* LuInAl2As4 (P4/mmm): GGA-PBEsol average volume per atom 20.6 Å³ per atom
* cubic Hf3N4: PET-OMat-S (machine-learned potential) average volume per atom 10.8 Å³ per atom [experimental value: volume = 10.75 Å³/atom (diffraction)]
* Sr2AsH (P4/mmm): PET-OMAD-S (machine-learned potential) average volume per atom 25.5 Å³ per atom
* EuAu3 (Fm-3m, #225): GGA-PBEsol average volume per atom 20.3 Å³ per atom